We ran PBEsol+SOC on Sc3NiIn2 (space group P4/mmm) and found that its magnetization M is 0.06 μ_B/atom.
We ran DFT-PBEsol on ordered In0.5Ga0.5AsO4 (space group P-1, triclinic) and found that its volume is 10.2 Å^3/atom.
When AlS6ScZn3 (space group R3m, rhombohedral) is calculated with r²SCAN+D3(BJ), the ΔEf is -1.21 eV/atom.
In experiments on unstrained Zr (α hcp, P63/mmc), the resistivity is 40 μΩ cm. When alpha-Zr (space group P63/mmc, hexagonal) (+1.5% [11-20]/[0001] shear strain) is calculated with DFT-PBEsol, the room-temperature resistivity is 51.1 μΩ·cm.
We ran hybrid DFT (HSE06) on Mg3PI3 (space group Pm) and found that its calculated bandgap energy is 3.24 eV.
When Cr2IrRh (space group P4/mmm, tetragonal) is calculated with DFT (LDA) (remark: doubtful: the cell and its end members may not have kept one structure), the alloy formation enthalpy from the P4/mmm parent compounds CrRh and CrIr is -5.908 meV/atom.
When CrIn2O8Sb (space group Cmmm, orthorhombic) is calculated with r²SCAN-L, the calculated bandgap energy is 0.25 eV.
When CrF4Rb2 (space group I4/mmm, tetragonal) is calculated with DFT (r2SCAN), the lowest zone-center optical phonon frequency (negative if imaginary) is 73.11 cm-1.
When SSc4 (space group R-3m, rhombohedral) is calculated with DFT-PBEsol, the ΔEf is -0.74 eV/atom.
We ran sX-LDA on AlCl6Ru (space group R-3m, rhombohedral) (-2% strain applied along the [0001] axis) (remark: not the ground state) and found that its magnetization M is 0.00 μ_B/atom.
When RbKZn2Sb2 (space group P-3m1) is calculated with PET-OMat-S (machine-learned potential) (remark: without LO-TO splitting), the top zone-centre optical mode is 191 cm-1.
When HgMg3SeTe3 (space group Amm2) is calculated with MACE-MPA-0 (machine-learned potential), the bulk modulus K is 37 GPa.
When unstrained MnPd (CuAuI type, P4/mmm) is measured, the ordered moment is 4.4 μB (for Mn, 298 K, neutron diffraction). When CsCl-type MnPd (+1.2% (001) biaxial strain) is calculated with DFT-PBEsol (remark: not the ground state), the mean density of states in a window of roughly ±0.2 eV centred on EF is 0.520 states/eV per atom, the near-EF spin polarization is -51.04 %, the largest local magnetic moment (spin contribution) is 3.955 μ_B and the mean biaxial stress (tension positive) is -1.214 GPa.
We ran DFT (r2SCAN) on GaO2SeY (space group P4mm, tetragonal) and found that its average electron effective mass is 0.23 mₑ.
When ordered HfSnTe2.5S1.5 (space group P1, triclinic) is calculated with HSE06+D3(BJ) (remark: doubtful: it includes the strain energy of another functional's geometry), the alloy formation enthalpy from the C2/m parent compounds HfSnS4 and HfSnTe4 is 14.03 meV/atom.
Experiment gives MgP4 (CdP4 type, P21/c) at ambient pressure a density of 2.56 g/cm³ (powder, directly measured density). Experiment gives MgP4 (P21/c) a = 5.144, b = 5.085, c = 7.526 Å (on the paper's own axes). When MgP4 (space group P21/c, monoclinic) (at a pressure of 5 GPa) is calculated with DFT (r2SCAN), the lattice parameter along the a axis is 5.029 angstrom, the b is 4.980 angstrom, the c is 7.414 angstrom, the mass density is 2.685 g/cm³, the mean NN distance is 2.235 angstrom and the shortest Mg–neighbor distance in the first coordination shell is 2.558 angstrom.